DFT results

At the DFT (PBE) level, cubic Mn₃Ge (space group Pm-3m) shows a total magnetic moment per atom of 1.27 μB per atom. As measured, Mn3Ge (D0_22, I4/mmm) has a saturation moment per atom of 0.23 μB (298 K, composition Mn3.4Ge).
At the DFT (PBE) level, a (010)-oriented alpha-SnS surface (space group Pnma) (thickness t = 6.0 Å) shows a surface energy per unit area of 0.38 J m-2.
At the DFT (PBE) level, triclinic Rh₂SbSe₈ (space group P-1) (remark: doubtful: the cell and its end members may not have kept one structure) shows a mixing energy relative to Rh₃Se₈ and Sb₃Se₈ in the R-3 structure of 28.69 meV/atom.
At the SevenNet-0 (machine-learned potential) level, rhombohedral Al₂PAs (space group R3m) shows a formation enthalpy of -0.57 eV/atom.
At the DFT (PBEsol) level, a (100)-oriented orthorhombic TaW surface (space group Cmmm) (thickness t = 14.4 Å) shows an average distance from each atom to its closest neighbor of 2.716 Å, a film thickness (nucleus to nucleus) of 12.71 Å and a min. internuclear distance of 2.629 Å.
According to r2SCAN meta-GGA, a (100)-oriented t-HfO₂ surface (thickness t = 10.7 Å) (remark: doubtful: it includes the strain energy of another functional's geometry) has a surface energy per unit area of 1.34 J m-2.
At the MEAM (force field) level, a (0001)-oriented trigonal Fe₂Ni surface (space group P-3m1) (thickness t = 4.8 Å) shows a surface energy per unit area of 2.28 J m-2.
According to DFT-LDA, a neutral Ge vacancy (site 3 of 3) in CaGe2O5 (space group P-1) (32-atom cell) has a net spin magnetic moment per cell of 4 μB and a highest spin moment of any atom of 0.732 μB.
At the PET-OMAD-S (machine-learned potential) level, the (110) surface of SrCaOsH6 (space group F-43m) (5.2 Å film) shows a surface energy per unit area of 0.61 J m-2.
According to DFT-LDA, a two-dimensional crystal of tetragonal PbO (number of layers: 3) has an electron affinity (EA) of 2.88 eV.
According to r2SCAN meta-GGA, Bi substituting for Sn in Si2GeSn (space group R3m) (1 in 7) (remark: doubtful: it includes the strain energy of another functional's geometry) has a ΔE_sub of 1.22 eV.
At the r2SCAN+D3(BJ)-ATM level, a (110)-oriented tetragonal TiZrC₂ surface (space group P4/mmm) (thickness t = 15.9 Å) shows a DOS within ~0.2 eV of E_F of 0.145 states/eV per atom.
At the PET-OMat-S (machine-learned potential) level, the (11-20) surface plane of nickeline (NiAs) (space group P6₃/mmc) (thickness t = 5.4 Å) shows a surface energy per unit area of 0.99 J m-2.
At the rev-vdW-DF2 level, a sheet of alpha-GeSe (space group Pnma) (3 layers) shows an electron affinity (EA) of 3.82 eV. Experiment gives GeSe (Pnma) an electron affinity of 4.27 eV (ionisation energy less the band gap).
According to AM05, rhombohedral Si₇Ge (space group R3) (remark: doubtful: it includes the strain energy of another functional's geometry) has an enthalpy of mixing ΔH_mix with respect to pure R-3 germanium and R-3 silicon of 6.473 meV/atom.
According to revPBE+D3(BJ)+SOC, Sn4S5Te3 (space group Cm) has a DOS within ~0.4 eV of E_F of 0.200 states/eV per atom.